Relaxed structures from a DFT study of Ru on Si's site in Si2CN4 (Aea2)

They can include metastable forms and reference structures, such as a clean host or a free molecule. Learned potentials proposed many of the starting structures, and made any amorphous part.

A periodic cell (C12N48RuSi23, charge -2), relaxed in r2SCAN with forces of up to 0.17 eV/Å left:
84
Lattice="10.9346 0 0 5.4673 -6.963 -7.2743 5.4673 6.963 -7.2743" pbc="T T T"
C 16.364 0.048 -14.311
C 11.03 -0.229 -13.796
N 11.251 0.876 -13.393
N 13.588 -1.204 -11.98
N 19.297 -1.228 -11.93
C 19.153 -0.026 -11.918
C 13.627 -0.003 -11.832
N 18.98 1.169 -11.848
N 13.671 1.186 -11.62
Si 15.792 -2.597 -9.784
Si 13.173 -4.165 -9.725
Si 7.564 -4.008 -9.655
Si 10.436 -2.841 -9.733
N 15.656 -0.888 -9.673
Si 11.465 2.825 -9.703
Si 16.991 2.873 -9.726
Si 14.212 4.106 -9.696
Si 8.765 4.275 -9.73
C 16.236 0.164 -9.57
N 10.772 -1.185 -9.524
C 10.898 0.015 -9.488
N 11.005 1.217 -9.383
N 16.809 1.221 -9.421
N 17.155 -3.219 -9.112
N 11.669 -3.779 -8.972
N 8.967 -3.262 -8.961
N 14.373 -3.201 -8.991
N 7.543 3.312 -8.971
N 15.72 3.734 -8.953
N 10.279 3.879 -8.973
N 12.99 3.132 -8.944
Ru 6.091 -4.579 -7.536
Si 11.503 -4.099 -7.284
Si 8.765 -2.872 -7.282
Si 14.304 -2.896 -7.291
Si 7.706 2.802 -7.332
Si 13.113 2.751 -7.272
Si 15.894 4.048 -7.263
Si 10.407 4.181 -7.281
C 8.275 -0.015 -7.174
N 8.199 1.195 -7.172
N 8.369 -1.212 -7.128
C 13.613 -0.081 -7.057
N 11.043 -5.719 -7.04
N 13.834 -1.262 -7.038
N 13.37 1.105 -7.013
N 5.339 5.61 -6.97
N 10.74 5.815 -6.974
N 13.034 -3.836 -6.55
N 6.175 3.014 -6.556
N 8.879 3.803 -6.57
N 7.701 -3.889 -6.489
N 15.767 -3.251 -6.547
N 10.341 -3.067 -6.542
N 11.614 3.202 -6.528
N 14.371 3.658 -6.532
Si 13.2 -4.143 -4.866
Si 5.015 -2.903 -4.923
Si 10.434 -2.77 -4.852
Si 6.018 2.74 -4.864
Si 14.22 4.087 -4.876
Si 8.684 4.179 -4.908
Si 7.722 -4.2 -4.849
Si 11.441 2.887 -4.832
N 5.413 -1.257 -4.611
C 5.514 -0.062 -4.59
C 10.867 0.077 -4.583
N 10.935 1.284 -4.558
N 10.779 -1.128 -4.543
N 5.61 1.145 -4.492
N 10.228 3.947 -4.192
N 6.211 -3.814 -4.082
N 11.677 -3.738 -4.127
N 8.932 -3.165 -4.096
N 3.468 -3.148 -4.109
N 7.546 3.117 -4.139
N 13.014 3.104 -4.132
N 4.816 3.759 -4.137
N 2.933 -1.011 -2.24
C 8.2 -0.037 -2.17
N 8.045 1.161 -2.155
N 8.344 -1.233 -2.123
C 2.498 0.113 -2.091
N 2.04 1.242 -1.915

A periodic cell (C12N48RuSi23, charge -2, atomic moments summing to 1.8 μB), relaxed in r2SCAN with forces of up to 0.17 eV/Å left:
84
Lattice="10.9346 0 0 5.4673 -6.963 -7.2743 5.4673 6.963 -7.2743" pbc="T T T"
C 16.349 0.061 -14.319
C 10.943 -0.248 -13.802
N 11.088 0.872 -13.397
N 19.301 -1.237 -11.957
N 13.608 -1.181 -11.948
C 19.146 -0.037 -11.931
C 13.633 0.026 -11.831
N 18.959 1.153 -11.844
N 13.657 1.218 -11.644
Si 15.794 -2.64 -9.764
Si 13.159 -4.158 -9.724
Si 7.589 -4.04 -9.667
Si 10.425 -2.832 -9.745
Si 11.473 2.837 -9.723
Si 17.009 2.861 -9.729
Si 14.228 4.12 -9.678
Si 8.772 4.253 -9.735
N 15.755 -0.936 -9.613
N 10.782 -1.18 -9.538
C 10.908 0.02 -9.514
C 16.303 0.133 -9.536
N 11.018 1.222 -9.427
N 16.843 1.21 -9.41
N 17.117 -3.374 -9.099
N 11.647 -3.777 -8.98
N 8.956 -3.239 -8.96
N 14.337 -3.166 -8.999
N 7.549 3.311 -8.96
N 15.734 3.71 -8.951
N 10.283 3.867 -8.969
N 12.991 3.141 -8.949
Ru 5.981 -4.625 -7.5
Si 11.501 -4.099 -7.29
Si 8.79 -2.855 -7.266
Si 14.267 -2.892 -7.292
Si 13.101 2.749 -7.278
Si 7.716 2.808 -7.32
Si 15.892 4.015 -7.265
Si 10.407 4.194 -7.282
C 8.312 0.007 -7.172
N 8.249 1.218 -7.162
N 8.4 -1.19 -7.138
C 13.553 -0.087 -7.062
N 10.995 -5.702 -7.039
N 13.772 -1.267 -7.037
N 13.303 1.098 -7.024
N 5.348 5.572 -6.954
N 10.756 5.824 -6.989
N 13.031 -3.866 -6.551
N 10.382 -3.027 -6.554
N 6.174 2.993 -6.561
N 8.876 3.832 -6.569
N 7.751 -3.864 -6.482
N 15.723 -3.212 -6.547
N 11.614 3.22 -6.528
N 14.375 3.625 -6.529
Si 13.195 -4.158 -4.865
Si 7.751 -4.145 -4.859
Si 5 -2.888 -4.929
Si 10.447 -2.752 -4.855
Si 6.03 2.739 -4.866
Si 14.225 4.08 -4.881
Si 8.684 4.2 -4.903
Si 11.439 2.896 -4.835
N 5.369 -1.242 -4.612
C 5.499 -0.051 -4.582
C 10.889 0.084 -4.577
N 10.942 1.291 -4.569
N 10.819 -1.121 -4.521
N 5.62 1.152 -4.473
N 10.225 3.944 -4.18
N 6.225 -3.777 -4.098
N 11.673 -3.741 -4.129
N 3.472 -3.177 -4.107
N 8.952 -3.132 -4.075
N 7.547 3.133 -4.136
N 13.011 3.115 -4.131
N 4.822 3.754 -4.147
N 2.965 -1.036 -2.251
C 8.213 -0.027 -2.158
N 8.033 1.166 -2.175
N 8.377 -1.221 -2.08
C 2.543 0.092 -2.119
N 2.097 1.222 -1.947

A periodic cell (C12N48RuSi23), relaxed in r2SCAN with forces of up to 0.11 eV/Å left:
84
Lattice="10.9346 0 0 5.4673 -6.963 -7.2743 5.4673 6.963 -7.2743" pbc="T T T"
C 10.758 -0.205 -14.274
C 16.401 0.014 -14.324
N 13.781 -1.188 -11.882
N 19.338 -1.189 -11.911
C 13.652 0.011 -11.868
C 19.158 0.005 -11.902
N 13.508 1.206 -11.79
N 18.972 1.194 -11.833
Si 13.171 -4.174 -9.714
Si 7.711 -4.127 -9.726
Si 10.458 -2.814 -9.727
Si 15.861 -2.772 -9.727
Si 11.481 2.825 -9.715
Si 16.987 2.811 -9.726
Si 14.239 4.129 -9.693
Si 8.752 4.165 -9.694
N 10.804 -1.187 -9.454
C 10.954 0.008 -9.481
C 16.388 0.02 -9.468
N 16.72 1.175 -9.456
N 16.042 -1.131 -9.413
N 11.096 1.205 -9.446
N 17.155 -3.652 -9.055
N 11.666 -3.783 -8.963
N 8.956 -3.205 -8.982
N 7.541 3.2 -8.95
N 12.996 3.177 -8.963
N 15.742 3.71 -8.955
N 10.274 3.804 -8.959
N 14.393 -3.235 -8.944
Ru 5.84 -4.318 -7.276
Si 11.483 -4.138 -7.285
Si 8.756 -2.844 -7.309
Si 14.151 -2.772 -7.3
Si 7.732 2.772 -7.294
Si 13.147 2.823 -7.286
Si 15.928 3.994 -7.28
Si 10.421 4.157 -7.282
N 8.304 -1.23 -7.083
N 13.568 -1.2 -7.145
C 8.271 -0.026 -7.111
C 13.565 0.005 -7.106
N 8.25 1.181 -7.085
N 15.957 -5.979 -6.97
N 11.061 -5.751 -7.025
N 13.541 1.205 -7.012
N 10.799 5.779 -7.013
N 5.509 5.576 -6.95
N 7.61 -3.846 -6.534
N 13.005 -3.812 -6.536
N 10.286 -3.135 -6.544
N 15.67 -2.948 -6.497
N 6.192 3.006 -6.538
N 11.641 3.19 -6.534
N 8.898 3.801 -6.544
N 14.394 3.761 -6.547
Si 7.696 -4.133 -4.856
Si 13.16 -4.142 -4.857
Si 10.421 -2.792 -4.862
Si 11.491 2.845 -4.852
Si 14.251 4.147 -4.877
Si 8.748 4.168 -4.873
Si 4.946 -2.765 -4.808
Si 6.048 2.789 -4.84
N 10.788 -1.164 -4.585
C 10.935 0.033 -4.61
N 11.073 1.232 -4.57
C 5.488 0.012 -4.464
N 5.322 -1.178 -4.396
N 5.646 1.204 -4.445
N 6.165 -3.779 -4.123
N 11.643 -3.765 -4.118
N 3.429 -3.168 -4.091
N 8.911 -3.158 -4.099
N 7.564 3.166 -4.114
N 13.042 3.158 -4.14
N 4.84 3.806 -4.136
N 10.277 3.851 -4.136
N 2.923 -1.166 -2.169
C 2.693 0.015 -2.156
C 8.255 -0.025 -2.171
N 8.045 1.158 -2.205
N 8.467 -1.209 -2.076
N 2.436 1.194 -2.073

A periodic cell (C12N48RuSi23, atomic moments summing to 1.7 μB), relaxed in r2SCAN with forces of up to 0.12 eV/Å left:
84
Lattice="10.9346 0 0 5.4673 -6.963 -7.2743 5.4673 6.963 -7.2743" pbc="T T T"
C 16.438 0.009 -14.324
N 13.484 1.216 -11.963
N 19.269 -1.229 -11.882
C 13.677 0.028 -11.904
C 19.148 -0.027 -11.885
N 13.857 -1.159 -11.793
N 19.023 1.172 -11.825
Si 13.15 -4.17 -9.724
Si 7.713 -4.145 -9.686
Si 10.45 -2.812 -9.72
Si 15.864 -2.795 -9.694
Si 11.487 2.823 -9.709
Si 16.985 2.811 -9.7
Si 14.239 4.131 -9.678
Si 8.767 4.17 -9.697
N 10.836 -1.191 -9.462
C 10.964 0.006 -9.489
N 11.089 1.205 -9.455
N 16.145 -1.166 -9.376
C 16.423 0.005 -9.428
N 16.699 1.177 -9.414
N 11.649 -3.788 -8.957
N 17.127 -3.739 -9.026
N 8.939 -3.168 -8.968
N 14.371 -3.233 -8.956
N 13.001 3.164 -8.952
N 7.543 3.231 -8.941
N 15.743 3.73 -8.939
N 10.281 3.803 -8.95
N 15.636 -5.951 -7.403
Ru 5.947 -4.463 -7.252
Si 11.48 -4.144 -7.278
Si 8.796 -2.757 -7.298
Si 14.191 -2.848 -7.288
Si 13.138 2.781 -7.276
Si 7.726 2.86 -7.273
Si 15.891 4.059 -7.264
Si 10.449 4.162 -7.27
C 15.948 6.816 -7.19
N 13.708 -1.246 -7.052
N 8.47 -1.12 -7.098
C 13.611 -0.046 -7.074
C 8.326 0.073 -7.082
N 11.026 -5.75 -7.012
N 13.502 1.154 -7.039
N 8.202 1.269 -7.009
N 10.913 5.767 -7.028
N 5.344 5.675 -6.936
N 13.003 -3.845 -6.529
N 7.6 -3.68 -6.518
N 10.305 -3.125 -6.53
N 15.688 -3.109 -6.5
N 6.194 3.122 -6.532
N 11.633 3.154 -6.514
N 14.374 3.718 -6.527
N 8.911 3.877 -6.531
Si 7.712 -4.093 -4.868
Si 6.038 2.813 -4.854
Si 14.227 4.116 -4.86
Si 13.174 -4.168 -4.848
Si 4.953 -2.798 -4.838
Si 10.446 -2.811 -4.842
Si 11.487 2.815 -4.828
Si 8.764 4.189 -4.846
C 5.487 0.007 -4.576
C 10.949 0.006 -4.572
N 5.627 1.203 -4.563
N 5.34 -1.188 -4.518
N 10.828 -1.194 -4.541
N 11.066 1.205 -4.535
N 6.18 -3.781 -4.117
N 11.654 -3.802 -4.103
N 3.44 -3.174 -4.089
N 8.931 -3.169 -4.08
N 13.04 3.11 -4.105
N 7.55 3.194 -4.12
N 4.819 3.795 -4.121
N 10.285 3.831 -4.109
N 7.944 1.139 -2.289
N 2.966 -1.144 -2.196
C 8.201 -0.032 -2.21
N 8.452 -1.207 -2.078
C 2.719 0.026 -2.089
N 2.453 1.199 -1.914

A periodic cell (C12N48RuSi23, charge +2), relaxed in r2SCAN:
84
Lattice="10.9346 0 0 5.4673 -6.963 -7.2743 5.4673 6.963 -7.2743" pbc="T T T"
C 16.437 0 -14.307
N 13.463 1.174 -12.044
N 19.241 -1.192 -11.887
C 13.665 -0.01 -11.918
C 19.146 0.011 -11.891
N 13.849 -1.189 -11.761
N 19.056 1.213 -11.839
Si 7.758 -4.172 -9.729
Si 13.138 -4.181 -9.716
Si 10.446 -2.789 -9.713
Si 15.834 -2.783 -9.729
Si 11.462 2.825 -9.697
Si 16.975 2.789 -9.719
Si 14.223 4.134 -9.689
Si 8.736 4.15 -9.68
N 16.679 1.144 -9.467
N 10.79 -1.18 -9.385
C 10.943 0.013 -9.449
C 16.455 -0.032 -9.424
N 11.096 1.207 -9.447
N 16.225 -1.215 -9.302
N 11.641 -3.779 -8.956
N 17.138 -3.737 -9.011
N 8.92 -3.172 -8.971
N 12.977 3.195 -8.959
N 10.257 3.805 -8.95
N 14.381 -3.24 -8.947
N 7.525 3.181 -8.941
N 15.724 3.688 -8.948
N 16.009 -5.886 -7.319
Ru 5.91 -4.257 -7.252
Si 11.479 -4.16 -7.283
Si 14.128 -2.766 -7.31
Si 8.799 -2.742 -7.316
Si 7.709 2.83 -7.268
Si 13.122 2.826 -7.282
Si 15.871 3.992 -7.279
Si 10.421 4.162 -7.269
C 16.19 6.827 -7.171
N 13.64 -1.186 -7.123
C 13.599 0.019 -7.099
N 11.084 -5.763 -6.994
N 8.366 -1.165 -7.022
C 8.263 0.037 -7.037
N 8.162 1.232 -6.991
N 13.548 1.217 -7.026
N 5.356 5.653 -7.023
N 10.855 5.765 -7.008
N 12.999 -3.798 -6.529
N 7.549 -3.706 -6.527
N 10.264 -3.171 -6.533
N 15.669 -2.997 -6.49
N 6.177 3.107 -6.521
N 11.615 3.155 -6.521
N 8.887 3.849 -6.531
N 14.358 3.774 -6.529
Si 14.211 4.163 -4.857
Si 7.69 -4.149 -4.828
Si 13.16 -4.143 -4.85
Si 4.935 -2.758 -4.773
Si 10.422 -2.82 -4.85
Si 6.013 2.826 -4.835
Si 11.48 2.802 -4.843
Si 8.744 4.158 -4.849
N 10.793 -1.196 -4.6
C 10.942 -0.001 -4.586
N 5.372 -1.173 -4.48
C 5.47 0.03 -4.537
N 5.566 1.227 -4.531
N 11.088 1.196 -4.502
N 6.151 -3.799 -4.124
N 11.636 -3.8 -4.111
N 8.902 -3.191 -4.094
N 3.414 -3.138 -4.086
N 13.024 3.141 -4.113
N 7.535 3.171 -4.11
N 4.81 3.84 -4.119
N 10.272 3.811 -4.114
C 8.238 -0.024 -2.188
N 7.972 1.149 -2.21
N 2.886 -1.183 -2.128
N 8.517 -1.195 -2.099
C 2.692 -0.001 -2.104
N 2.474 1.189 -1.995

A periodic cell (C12N48RuSi23, charge +2, atomic moments summing to 1.7 μB), relaxed in r2SCAN with forces of up to 0.10 eV/Å left:
84
Lattice="10.9346 0 0 5.4673 -6.963 -7.2743 5.4673 6.963 -7.2743" pbc="T T T"
C 21.704 -0.151 -14.379
C 16.422 -0.01 -14.307
N 13.455 1.182 -11.987
N 19.242 -1.19 -11.866
C 13.656 -0.007 -11.928
C 19.143 0.014 -11.885
N 13.839 -1.192 -11.826
N 19.046 1.216 -11.846
Si 15.823 -2.723 -9.751
Si 7.753 -4.17 -9.746
Si 13.153 -4.186 -9.716
Si 10.458 -2.791 -9.719
Si 11.467 2.824 -9.684
Si 16.979 2.826 -9.722
Si 14.227 4.134 -9.685
Si 8.745 4.167 -9.681
N 16.679 1.19 -9.473
N 10.763 -1.176 -9.377
C 10.93 0.016 -9.435
C 16.396 0.029 -9.446
N 11.091 1.209 -9.424
N 16.092 -1.137 -9.339
N 11.66 -3.771 -8.958
N 17.16 -3.624 -9.043
N 8.946 -3.218 -8.978
N 12.989 3.18 -8.954
N 10.265 3.818 -8.951
N 14.397 -3.246 -8.941
N 7.536 3.195 -8.946
N 15.734 3.723 -8.946
Ru 5.906 -4.241 -7.327
Si 11.482 -4.169 -7.29
Si 8.803 -2.798 -7.326
Si 14.125 -2.789 -7.308
Si 7.712 2.792 -7.283
Si 13.131 2.822 -7.277
Si 15.887 3.994 -7.273
Si 10.421 4.151 -7.267
N 16.065 -5.9 -7.197
N 8.317 -1.227 -7.058
N 13.733 -1.195 -7.062
C 8.233 -0.02 -7.073
C 13.638 0.009 -7.069
N 11.083 -5.774 -7.027
N 8.147 1.177 -7.04
N 13.539 1.203 -7.019
N 5.385 5.635 -6.963
N 10.819 5.759 -6.976
N 7.549 -3.766 -6.526
N 12.998 -3.807 -6.53
N 10.269 -3.185 -6.535
N 15.677 -3.056 -6.481
N 6.182 3.074 -6.526
N 11.623 3.154 -6.523
N 8.893 3.799 -6.535
N 14.367 3.77 -6.531
Si 10.419 -2.81 -4.858
Si 8.743 4.15 -4.866
Si 14.223 4.17 -4.863
Si 7.682 -4.142 -4.808
Si 13.164 -4.135 -4.846
Si 4.956 -2.755 -4.763
Si 6.021 2.822 -4.833
Si 11.482 2.808 -4.846
N 10.757 -1.178 -4.631
C 10.919 0.015 -4.6
N 5.399 -1.168 -4.532
C 5.486 0.035 -4.539
N 5.574 1.232 -4.481
N 11.073 1.209 -4.503
N 6.155 -3.791 -4.103
N 11.646 -3.766 -4.113
N 8.905 -3.186 -4.093
N 3.427 -3.128 -4.092
N 13.036 3.135 -4.129
N 7.545 3.167 -4.109
N 4.823 3.848 -4.126
N 10.277 3.832 -4.125
N 2.906 -1.158 -2.151
C 8.236 -0.025 -2.178
N 8 1.153 -2.186
N 8.479 -1.203 -2.1
C 2.655 0.012 -2.105
N 2.365 1.189 -1.978

A periodic cell (C12N48RuSi23, charge +4), relaxed in r2SCAN with forces of up to 0.21 eV/Å left:
84
Lattice="10.9346 0 0 5.4673 -6.963 -7.2743 5.4673 6.963 -7.2743" pbc="T T T"
C 16.441 -0.015 -14.316
N 13.541 1.172 -12.003
N 19.302 -1.163 -11.86
C 13.652 -0.03 -11.938
C 19.156 0.036 -11.889
N 19.018 1.233 -11.863
N 13.752 -1.225 -11.84
Si 7.751 -4.185 -9.756
Si 13.144 -4.18 -9.707
Si 10.441 -2.803 -9.719
Si 15.818 -2.746 -9.745
Si 11.476 2.809 -9.687
Si 16.975 2.81 -9.73
Si 8.741 4.146 -9.68
Si 14.229 4.143 -9.697
N 16.697 1.161 -9.503
C 10.964 -0.006 -9.407
C 16.45 -0.007 -9.448
N 11.22 1.17 -9.395
N 10.71 -1.183 -9.338
N 16.192 -1.183 -9.31
N 11.65 -3.766 -8.955
N 17.142 -3.692 -9.03
N 8.931 -3.23 -8.974
N 12.977 3.233 -8.955
N 15.718 3.683 -8.952
N 10.251 3.762 -8.951
N 14.381 -3.22 -8.942
N 7.52 3.191 -8.948
Ru 5.928 -4.211 -7.286
Si 11.504 -4.163 -7.285
Si 8.805 -2.79 -7.325
Si 14.14 -2.75 -7.306
Si 7.69 2.78 -7.287
Si 13.121 2.863 -7.281
Si 15.879 3.974 -7.281
Si 10.389 4.142 -7.276
N 16.205 -5.897 -7.249
C 16.308 6.806 -7.159
N 8.314 -1.228 -7.052
C 8.24 -0.021 -7.077
C 13.634 0.045 -7.07
N 8.162 1.176 -7.07
N 13.481 1.232 -7.052
N 5.385 5.627 -7.053
N 11.248 -5.805 -7.023
N 13.781 -1.154 -7.031
N 10.698 5.776 -6.997
N 7.553 -3.757 -6.514
N 13.001 -3.752 -6.527
N 10.256 -3.227 -6.539
N 15.681 -3.035 -6.474
N 6.166 3.059 -6.524
N 11.619 3.201 -6.52
N 8.876 3.779 -6.531
N 14.362 3.783 -6.527
Si 10.411 -2.811 -4.87
Si 8.72 4.126 -4.861
Si 14.225 4.186 -4.861
Si 7.695 -4.169 -4.801
Si 13.157 -4.112 -4.849
Si 4.955 -2.77 -4.75
Si 6.008 2.799 -4.832
Si 11.476 2.829 -4.846
N 10.733 -1.168 -4.696
C 10.929 0.02 -4.644
N 5.442 -1.197 -4.499
C 5.486 0.011 -4.532
N 5.533 1.211 -4.504
N 11.121 1.208 -4.535
N 6.148 -3.841 -4.115
N 11.639 -3.75 -4.114
N 8.898 -3.177 -4.1
N 3.422 -3.127 -4.087
N 7.536 3.13 -4.104
N 13.019 3.173 -4.123
N 4.818 3.836 -4.123
N 10.256 3.822 -4.12
C 8.252 -0.013 -2.163
N 2.966 -1.174 -2.108
N 8.529 -1.185 -2.115
C 2.688 -0.01 -2.121
N 7.992 1.161 -2.136
N 2.386 1.166 -2.042

A periodic cell (C12N48RuSi23, charge -4), relaxed in r2SCAN with forces of up to 0.11 eV/Å left:
84
Lattice="10.9346 0 0 5.4673 -6.963 -7.2743 5.4673 6.963 -7.2743" pbc="T T T"
C 16.349 0.066 -14.296
N 13.45 -1.165 -11.976
C 19.2 0.05 -11.887
N 18.955 1.231 -11.903
N 19.453 -1.123 -11.81
C 13.477 0.032 -11.817
N 13.487 1.22 -11.592
N 15.617 -2.875 -11.472
Si 13.131 -4.121 -9.683
Si 15.856 -2.993 -9.699
Si 10.398 -2.84 -9.69
Si 16.92 2.731 -9.696
Si 8.702 4.141 -9.654
Si 7.546 -4.242 -9.63
Si 11.444 2.842 -9.628
Si 14.22 4.141 -9.621
N 10.814 -1.193 -9.478
C 16.501 -0.134 -9.464
N 16.613 1.083 -9.463
N 16.396 -1.331 -9.407
C 10.957 0.002 -9.429
N 11.099 1.2 -9.324
N 8.925 -3.22 -8.955
N 14.271 -3.09 -8.965
N 11.619 -3.792 -8.929
N 7.501 3.105 -8.949
N 12.946 3.243 -8.872
N 15.715 3.683 -8.912
N 10.213 3.783 -8.884
Ru 6.166 -4.096 -7.797
N 6.352 -6.062 -7.636
C 5.902 6.799 -7.369
Si 8.675 -2.897 -7.289
Si 14.222 -2.712 -7.274
Si 7.658 2.778 -7.265
Si 15.916 4.143 -7.252
Si 11.47 -4.077 -7.238
N 13.59 -1.107 -7.166
Si 13.079 2.923 -7.164
Si 10.369 4.166 -7.197
N 8.345 -1.211 -7.114
C 8.223 -0.02 -7.075
C 13.55 0.093 -7.067
N 10.632 5.852 -7.061
N 8.119 1.185 -6.978
N 5.465 5.692 -6.987
N 11.136 -5.718 -6.93
N 13.505 1.295 -6.927
N 12.993 -3.709 -6.511
N 10.264 -3.103 -6.506
N 15.703 -2.883 -6.507
N 6.128 3.054 -6.515
N 8.806 3.828 -6.541
N 14.372 3.865 -6.51
N 7.605 -3.764 -6.359
N 11.604 3.309 -6.401
N 10.944 1.214 -4.97
Si 8.632 4.234 -4.875
Si 7.644 -4.124 -4.765
Si 13.133 -4.091 -4.847
Si 4.933 -2.797 -4.847
Si 10.378 -2.776 -4.816
Si 6.003 2.783 -4.828
Si 14.235 4.174 -4.824
C 10.847 0.04 -4.739
Si 11.39 2.874 -4.551
N 10.747 -1.156 -4.502
N 5.658 1.166 -4.509
C 5.478 -0.023 -4.439
N 5.312 -1.208 -4.291
N 11.603 -3.786 -4.088
N 3.414 -3.175 -4.056
N 7.515 3.152 -4.096
N 13.032 3.265 -4.09
N 4.823 3.79 -4.1
N 6.112 -3.792 -4.028
N 8.885 -3.151 -4.015
N 11.203 2.48 -2.696
N 2.882 1.145 -2.554
C 2.828 -0.032 -2.323
N 2.798 -1.232 -2.081
C 8.252 0.015 -2.118
N 8.008 1.196 -2.135
N 8.479 -1.169 -2.042

A periodic cell (C12N48RuSi23, charge -4, atomic moments summing to 1.8 μB), relaxed in r2SCAN with forces of up to 0.14 eV/Å left:
84
Lattice="10.9346 0 0 5.4673 -6.963 -7.2743 5.4673 6.963 -7.2743" pbc="T T T"
C 16.384 0.001 -14.301
C 13.525 0.113 -12.006
N 13.467 1.316 -12.019
N 13.575 -1.095 -11.933
N 19.375 -1.198 -11.825
C 19.169 -0.015 -11.85
N 18.963 1.175 -11.802
N 15.654 -2.931 -11.424
Si 13.132 -4.146 -9.701
Si 10.449 -2.849 -9.71
Si 11.458 2.824 -9.679
Si 16.919 2.775 -9.651
Si 7.639 -4.231 -9.612
Si 15.878 -2.963 -9.641
N 10.988 -1.235 -9.552
Si 8.727 4.146 -9.637
Si 14.187 4.11 -9.645
N 16.089 -1.194 -9.476
C 11.028 -0.032 -9.54
N 11.078 1.176 -9.483
C 16.356 -0.031 -9.433
N 16.618 1.161 -9.324
N 8.962 -3.132 -8.962
N 11.615 -3.855 -8.93
N 14.263 -3.159 -8.939
N 7.498 3.173 -8.92
N 12.956 3.156 -8.887
N 10.233 3.735 -8.88
N 15.704 3.762 -8.917
Ru 6.124 -3.994 -7.922
N 6.308 -6.071 -7.331
Si 14.171 -2.816 -7.252
Si 8.809 -2.709 -7.312
Si 11.458 -4.15 -7.238
N 8.805 -0.989 -7.236
Si 13.058 2.817 -7.172
Si 7.657 2.87 -7.242
Si 10.416 4.11 -7.189
Si 15.844 4.168 -7.238
C 5.759 6.817 -7.154
N 13.515 -1.229 -7.078
C 8.412 0.134 -7.089
N 10.805 5.769 -7.071
C 13.493 -0.025 -7.049
N 13.46 1.181 -6.974
N 11.034 -5.762 -6.929
N 8.057 1.273 -6.893
N 16.08 5.76 -6.889
N 12.977 -3.847 -6.491
N 7.543 -3.361 -6.457
N 10.301 -3.135 -6.487
N 15.624 -3.012 -6.467
N 6.135 3.163 -6.519
N 14.341 3.746 -6.5
N 8.838 3.886 -6.521
N 11.599 3.2 -6.382
Si 7.619 -3.983 -4.923
N 10.914 1.166 -4.896
Si 6.02 2.815 -4.851
Si 13.13 -4.161 -4.811
Si 4.882 -2.793 -4.843
Si 10.407 -2.819 -4.797
Si 14.22 4.113 -4.829
Si 8.68 4.276 -4.843
C 10.856 -0.012 -4.678
N 5.713 1.177 -4.597
N 10.797 -1.211 -4.458
C 5.441 0.006 -4.516
Si 11.4 2.804 -4.481
N 5.178 -1.161 -4.371
N 11.604 -3.831 -4.06
N 6.134 -3.72 -4.061
N 7.517 3.208 -4.1
N 13.049 3.19 -4.061
N 4.814 3.764 -4.105
N 3.391 -3.201 -4.028
N 8.89 -3.174 -4.04
N 11.22 2.392 -2.63
N 3.015 1.18 -2.415
C 2.938 -0.006 -2.241
C 8.174 -0.029 -2.187
N 8.001 1.161 -2.23
N 8.313 -1.226 -2.094
N 2.898 -1.209 -2.043

A periodic cell (C12N48RuSi23, charge -3, atomic moments summing to 0.9 μB), relaxed in r2SCAN with forces of up to 0.12 eV/Å left:
84
Lattice="10.9346 0 0 5.4673 -6.963 -7.2743 5.4673 6.963 -7.2743" pbc="T T T"
C 16.35 0.068 -14.312
N 13.551 -1.148 -11.912
C 19.164 0.029 -11.903
N 18.947 1.216 -11.904
N 19.38 -1.152 -11.838
C 13.537 0.056 -11.822
N 13.515 1.251 -11.657
Si 7.586 -4.264 -9.68
N 16.797 -4.326 -9.713
Si 13.116 -4.105 -9.688
Si 15.857 -2.938 -9.71
Si 10.349 -2.838 -9.694
Si 16.911 2.735 -9.707
Si 11.441 2.837 -9.65
Si 8.691 4.128 -9.673
Si 14.213 4.16 -9.635
N 10.728 -1.191 -9.462
C 16.506 -0.133 -9.457
N 16.589 1.082 -9.476
N 16.438 -1.335 -9.382
C 10.917 -0.001 -9.441
N 11.107 1.191 -9.363
N 8.846 -3.219 -8.952
N 14.292 -3.096 -8.966
N 7.488 3.107 -8.952
N 11.594 -3.77 -8.937
N 12.943 3.243 -8.898
N 15.709 3.692 -8.926
N 10.202 3.772 -8.904
N 6.496 -6.185 -7.63
Ru 6.041 -4.239 -7.599
Si 8.69 -2.858 -7.269
Si 14.217 -2.72 -7.272
Si 7.651 2.789 -7.266
Si 15.906 4.117 -7.259
C 5.973 6.715 -7.332
Si 11.465 -4.076 -7.247
N 13.6 -1.12 -7.164
Si 13.08 2.905 -7.206
Si 10.35 4.183 -7.234
N 8.402 -1.178 -7.112
C 8.261 0.009 -7.07
C 13.535 0.078 -7.076
N 10.659 5.848 -7.069
N 11.112 -5.712 -6.953
N 8.148 1.211 -6.971
N 13.457 1.277 -6.945
N 5.453 5.658 -6.925
N 12.99 -3.724 -6.524
N 10.266 -3.096 -6.511
N 15.701 -2.893 -6.502
N 6.117 3.034 -6.519
N 11.589 3.296 -6.45
N 14.36 3.84 -6.533
N 8.8 3.851 -6.546
N 7.589 -3.715 -6.377
Si 13.13 -4.108 -4.859
Si 8.64 4.233 -4.875
Si 14.22 4.163 -4.854
Si 7.649 -4.093 -4.784
Si 4.929 -2.787 -4.839
Si 10.388 -2.768 -4.82
N 10.957 1.246 -4.816
Si 5.993 2.784 -4.827
C 10.873 0.057 -4.672
Si 11.42 2.909 -4.699
N 10.783 -1.148 -4.513
N 5.662 1.172 -4.484
C 5.465 -0.015 -4.423
N 5.279 -1.197 -4.284
N 10.164 4.007 -4.188
N 11.601 -3.791 -4.099
N 3.406 -3.183 -4.071
N 7.504 3.178 -4.099
N 13.026 3.216 -4.135
N 4.793 3.782 -4.102
N 6.118 -3.777 -4.04
N 8.887 -3.121 -4.03
N 2.886 1.144 -2.535
C 2.827 -0.039 -2.318
N 2.804 -1.236 -2.099
C 8.242 0.033 -2.121
N 8.012 1.218 -2.134
N 8.463 -1.153 -2.049
